First-principles data

crystal & space group & functional & remark & bulk elastic modulus [GPa] & lab value \\
\hline
LuBiO$_{2}$I$_{2}$ & P4mm & SevenNet-l3i5+D3(BJ) (machine-learned potential) & - & 36 & - \\
Rb2InLaS4 & P2/m & SevenNet-l3i5 (machine-learned potential) & - & 38 & - \\
SrMg$_{2}$Lu & P4/mmm & PBEsol & - & 31 & - \\
K$_{3}$In$_{2}$GaO$_{6}$ & C2/m & PBEsol & - & 103 & - \\
V$_{4}$NiPd & Cmmm & SevenNet-l3i5 (machine-learned potential) & - & 183 & - \\
Sr$_{3}$FeNb$_{2}$O$_{9}$ & P$\bar{3}$m1 & PBEsol & - & 164 & - \\
Fe$_{2}$CoPtNi$_{2}$ & P4mm & PBEsol & - & 226 & - \\
CaN$_{2}$ & I4/mmm & r2SCAN & - & 93 & bulk modulus = 89 GPa (298 K, synchrotron powder XRD in a diamond-anvil cell) \\
Y$_{2}$ZnPt$_{3}$ & R$\bar{3}$m & PBEsol & - & 155 & - \\
CdHg3SSeTe2 & Amm2 & PBEsol & - & 47 & - \\
LaAu$_{2}$B$_{2}$C & I4/mmm & HSE06 & - & 152 & - \\
LaLuSi$_{2}$O$_{7}$ & C2 & MACE-MPA-0 (machine-learned potential) & - & 130 & - \\
MgCd$_{2}$Zn$_{3}$Te$_{6}$ & Pmm2 & PBEsol & - & 44 & - \\
Rb$_{4}$SnPbAs$_{4}$ & I222 & PBEsol & - & 18 & - \\
NaLaAuBi & F$\bar{4}$3m & PET-OMat-S (machine-learned potential) & - & 42 & - \\
V$_{3}$Mo$_{2}$Ru & P4/mmm & PET-OMAD-S (machine-learned potential) & - & 230 & - \\
K$_{2}$CdTiO$_{4}$ & I$\bar{4}$ & MACE-MPA-0 (machine-learned potential) & doubtful: it relaxed to a cell whose proportions differ from the given one's by over 8% & 40 & - \\
BaAuIn3 & I4mm & PET-MAD-S 1.6 (machine-learned potential) & - & 52 & - \\
AgAuAl$_{2}$O$_{4}$ & P$\bar{6}$m2 & PBEsol & - & 182 & - \\
Ca$_{2}$Rh$_{3}$Cu$_{2}$B$_{4}$ & Fmmm & SevenNet-0 (machine-learned potential) & - & 143 & - \\
RbCu3O2 & P-3m1 & MACE-MPA-0 (machine-learned potential) & - & 27 & - \\
HfPtGa$_{2}$ & Cmcm & HSE06 & - & 160 & - \\
Ba$_{4}$N$_{2}$FBr & R$\bar{3}$m & PBEsol0 & - & 50 & - \\
Ta$_{2}$CTe$_{2}$ & R$\bar{3}$m & HSE06+D3(BJ) & - & 87 & - \\